We ran optB88-vdW on cubic intermetallic HfTaNbIr (No. 216) (remark: without LO-TO splitting) and found that its top zone-centre optical mode is 204 1/cm.
We ran r2SCAN+D3(BJ)-ATM on trigonal lithium iridium selenide (LiIrSe2) (No. 164) (remark: without LO-TO splitting) and found that its top zone-centre optical mode is 310 1/cm.
We ran r2SCAN meta-GGA on tetragonal calcium manganese rhodium phosphide (CaMnRhP2) (No. 119) (-1% uniaxial strain along [100]) (remark: without LO-TO splitting) and found that its top zone-centre optical mode is 397 1/cm.
We ran MACE-MPA-0+D3(BJ) (machine-learned potential) on trigonal hafnium platinum sulfide (HfPt3S8) (No. 164) (-1.5% biaxial strain in the (0001) plane) (remark: without LO-TO splitting) and found that its top zone-centre optical mode is 341 1/cm.
When Li2PtSn (F-43m) is calculated with HSE06 hybrid DFT (remark: without LO-TO splitting), the top zone-centre optical mode is 389 1/cm.
When cubic intermetallic AgCu (No. 221) (on the lattice of PdCu) is calculated with r2SCAN meta-GGA (remark: without LO-TO splitting), the top zone-centre optical mode is 228 1/cm.
When Sn2GeSi (R3m) is calculated with PET-OMAD-S (machine-learned potential) (remark: without LO-TO splitting), the top zone-centre optical mode is 331 1/cm.
We ran r2SCAN meta-GGA on orthorhombic intermetallic Ta2ZnAl (No. 38) (+2% biaxial strain in the (001) plane) (remark: without LO-TO splitting) and found that its top zone-centre optical mode is 369 1/cm.
We ran rVV10 on TaPt2SSe5 (P3m1) (remark: without LO-TO splitting) and found that its top zone-centre optical mode is 301 1/cm.
When orthorhombic TiGeSi2O8 (No. 71) (+1.6% biaxial strain in the (001) plane) is calculated with r2SCAN+D3(BJ) (remark: without LO-TO splitting), the top zone-centre optical mode is 901 1/cm.
When tetragonal intermetallic Pt2AgAu5 (No. 139) (-1% uniaxial strain along [110]) is calculated with r2SCAN meta-GGA (remark: without LO-TO splitting), the top zone-centre optical mode is 170 1/cm.
We ran MEAM (force field) on cubic intermetallic MnNi7 (No. 225) (-2.25% biaxial strain in the (001) plane) (remark: without LO-TO splitting) and found that its top zone-centre optical mode is 346 1/cm.
When α-WSnO4 (+1.5% biaxial strain in the (001) plane, other dimensions held) is calculated with PET-OMat-S (machine-learned potential) (remark: without LO-TO splitting), the top zone-centre optical mode is 885 1/cm. In the lab, unstrained WSnO4 (Pnna) shows a highest zone-centre phonon of 778 cm⁻¹ (powder, micro-Raman spectroscopy).
We ran DFT (PBEsol) on cubic intermetallic ScNbW4 (No. 216) (remark: without LO-TO splitting) and found that its top zone-centre optical mode is 283 1/cm.
We ran vdW-DF-C09 on cubic YSeCl (No. 216) (remark: without LO-TO splitting) and found that its top zone-centre optical mode is 198 1/cm.
When RuCuAl2 (Cm) is calculated with SevenNet-0 (machine-learned potential) (remark: doubtful: it relaxed to a cell whose proportions differ from the given one's by over 8%; without LO-TO splitting), the top zone-centre optical mode is 308 1/cm.
When SrCaO2 (I41/amd) is calculated with r2SCAN meta-GGA (remark: without LO-TO splitting), the top zone-centre optical mode is 359 1/cm.
We ran DFT (PBEsol) on Zn4SSeTe2 (P-42m) (remark: without LO-TO splitting) and found that its top zone-centre optical mode is 268 1/cm.
When rhombohedral ScAl2CNO (No. 166) is calculated with DFT (PBEsol) (remark: without LO-TO splitting), the top zone-centre optical mode is 745 1/cm.
We ran HSEsol on hexagonal vanadium metal (No. 191) (remark: without LO-TO splitting) and found that its top zone-centre optical mode is 288 1/cm.
We ran DFT (PBEsol) on tetragonal barium silver arsenide (BaAg2As2) (No. 123) (remark: without LO-TO splitting) and found that its top zone-centre optical mode is 166 1/cm.
When monoclinic Pb3ZnS3Te (No. 6) is calculated with DFT-LDA (remark: without LO-TO splitting), the top zone-centre optical mode is 278 1/cm.
When tetragonal cesium gold iodide (Cs3AuI2) (No. 139) is calculated with r2SCAN meta-GGA (remark: without LO-TO splitting), the top zone-centre optical mode is 71 1/cm.
We ran DFT (PBEsol) on rhombohedral intermetallic Sc4Au3 (No. 166) (remark: without LO-TO splitting) and found that its top zone-centre optical mode is 226 1/cm.